DFT (r2SCAN) predicts that Co3Fe2Ge in #164 has an averaged Fe self-IFC of 184 N/m, an averaged Co self-IFC of 177 N/m and an averaged Ge self-IFC of 168 N/m.
HSE06 + spin-orbit coupling gives SnS in #36 an a-axis electrical conductivity per relaxation time σ/τ of the undoped material at 900 K of 0.00083 ×10¹⁸ per Ω m s, a relaxation-time-normalized electrical conductivity of the undoped crystal parallel to the b axis at 900 K of 0.0019 ×10¹⁸ per Ω m s and a c-axis electrical conductivity per relaxation time σ/τ of the undoped material at 900 K of 0.0015 ×10¹⁸ per Ω m s.
r2SCAN + spin-orbit coupling predicts that conduction electrons in Ba2NBr in #166 (remark: The undoped crystal's own electrons and holes change the coefficient by 10 μV/K or more up to 10¹⁸ per cm³ at 900 K, and the second set's often at heavier doping and lower temperature too. Those values hang on the gap, and on giving electrons and holes the same relaxation time. r2SCAN usually makes a gap too narrow. HSE06 gives these bands a gap of 1.90 eV) has a Seebeck coefficient at 900 K and a carrier concentration of 1e+18 cm⁻³ of -662 μV/K, a Seebeck coefficient at 900 K and a carrier concentration of 1e+19 cm⁻³ of -478 μV/K, a Seebeck coefficient at 900 K and a carrier concentration of 1e+20 cm⁻³ of -283 μV/K and a Seebeck coefficient at 900 K and a carrier concentration of 1e+21 cm⁻³ of -112 μV/K.
HSE06 + spin-orbit coupling gives PdBaS2 in #63 an a-axis electrical conductivity per relaxation time σ/τ of the undoped material at 600 K of 5.4e-05 ×10¹⁸ per Ω m s, an a-axis electrical conductivity per relaxation time σ/τ of the undoped material at 900 K of 0.0045 ×10¹⁸ per Ω m s, a relaxation-time-normalized electrical conductivity of the undoped crystal parallel to the b axis at 600 K of 4e-05 ×10¹⁸ per Ω m s, a relaxation-time-normalized electrical conductivity of the undoped crystal parallel to the b axis at 900 K of 0.0031 ×10¹⁸ per Ω m s, a c-axis electrical conductivity per relaxation time σ/τ of the undoped material at 600 K of 0.00015 ×10¹⁸ per Ω m s and a c-axis electrical conductivity per relaxation time σ/τ of the undoped material at 900 K of 0.013 ×10¹⁸ per Ω m s.
r2SCAN+rVV10 predicts that SrCl2·6H2O in #150 has an atomic volume of 10.3 Å³/atom. Experiment gives it a volume of 10.78 Å³/atom (diffraction).
r2SCAN + spin-orbit coupling predicts that hole transport in Ti2Pb3O7 in #139 has a Seebeck coefficient at 900 K and a carrier concentration of 1e+18 cm⁻³ of 658 μV/K, a Seebeck coefficient at 900 K and a carrier concentration of 1e+19 cm⁻³ of 460 μV/K, a Seebeck coefficient at 900 K and a carrier concentration of 1e+20 cm⁻³ of 265 μV/K and a Seebeck coefficient at 900 K and a carrier concentration of 1e+21 cm⁻³ of 108 μV/K.
r2SCAN+rVV10 gives Rb3Au3Sb2 in R-3m an rms vibrational amplitude of rubidium in the c direction at 298 K of 0.189 Å, a Rb RMS displacement ⊥ c at 298 K of 0.173 Å, an rms vibrational amplitude of gold in the c direction at 298 K of 0.187 Å, an Au RMS displacement ⊥ c at 298 K of 0.193 Å, an rms vibrational amplitude of antimony in the c direction at 298 K of 0.129 Å and a Sb RMS displacement ⊥ c at 298 K of 0.155 Å.
DFT (r2SCAN) gives CrSc3Mg2S8 in #166 (temp. 600 K) a median free path ℓ of the phonons that carry heat of 57 nm, a median vg (heat carriers) of 3.3 km s⁻¹ and a median τ of heat-carrying phonons of 14 ps.
DFT (r2SCAN) gives Al2Ba2O5 in #74 (remark: has imaginary modes; without LO-TO splitting) a highest optical phonon frequency at Γ of 927 cm^-1.
HSE06 + spin-orbit coupling predicts that hole transport in ordered Sr0.5Ca0.5Te0.5Se0.5 in #160 has a (S²σ/τ)_max at T = 300 K of 3.4 ×10¹⁰ W/(m K² s), a (S²σ/τ)_max at T = 600 K of 11 ×10¹⁰ W/(m K² s) and a (S²σ/τ)_max at T = 900 K of 21 ×10¹⁰ W/(m K² s).
r2SCAN+rVV10 predicts that InCdSbS in #160 (temp. 600 K) has a lattice thermal conductivity of 2.7 W/mK, a lattice thermal conductivity without isotope scattering of 2.8 W/mK, a lattice thermal conductivity κL for 100 nm grains of 1.7 W/mK, a thermal diffusivity of the lattice of 2.0 mm²/s, a volumetric heat capacity at constant volume of 1.36 MJ/(m³ K) and a heat-capacity-weighted mean anharmonic linewidth relative to frequency (%) of 4.4.
DFT (r2SCAN) gives LaNiSb in F-43m a vibrational free energy at 50 K of 20 meV/atom, a vibrational free energy at 100 K of 14 meV/atom, a vibrational free energy at 200 K of -12 meV/atom, a vibrational free energy at 298 K of -50 meV/atom, a vibrational free energy at 600 K of -210 meV/atom and a vibrational free energy at 1000 K of -483 meV/atom.
DFT (r2SCAN) gives InBiF6 in #148 a wavenumber ν̃ of the most intense IR line of 401 cm^-1, an absolute infrared intensity of the most intense band of 1170 km/mol, a total IR intensity of 2784 km/mol and a max. polar LO freq. of 541 cm^-1.
DFT (r2SCAN) predicts that kyanite (Al2SiO5) (temp. 600 K) has a lattice thermal conductivity of 11 W/mK, a lattice thermal conductivity without isotope scattering of 11 W/mK, a lattice thermal conductivity κL for 100 nm grains of 7.8 W/mK, a thermal diffusivity of the lattice of 2.7 mm²/s, a volumetric heat capacity at constant volume of 3.89 MJ/(m³ K) and a heat-capacity-weighted mean anharmonic linewidth relative to frequency (%) of 1.9.
DFT (r2SCAN) gives LiSi2N3 in #36 an E above hull of 0.0 meV/atom, a crystal binding energy relative to isolated atoms of 5.54 eV/atom and a crystallographic density Dx of 3.00 g/cm^3.
r2SCAN + spin-orbit coupling predicts that holes in HgCdTe2 in Cm (remark: The undoped crystal's own electrons and holes change the coefficient by 10 μV/K or more up to 10¹⁸ per cm³ at 300 K, up to 10¹⁹ at 600 K and up to 10¹⁹ at 900 K, and the second set's often at heavier doping and lower temperature too. Those values, of which some even have their sign reversed, hang on the gap, and on giving electrons and holes the same relaxation time. r2SCAN usually makes a gap too narrow. HSE06 gives these bands a gap of 0.46 eV) has a Seebeck coefficient at 300 K and a carrier concentration of 1e+18 cm⁻³ of 224 μV/K, a Seebeck coefficient at 300 K and a carrier concentration of 1e+19 cm⁻³ of 250 μV/K, a Seebeck coefficient at 300 K and a carrier concentration of 1e+20 cm⁻³ of 94 μV/K and a Seebeck coefficient at 300 K and a carrier concentration of 1e+21 cm⁻³ of 27 μV/K.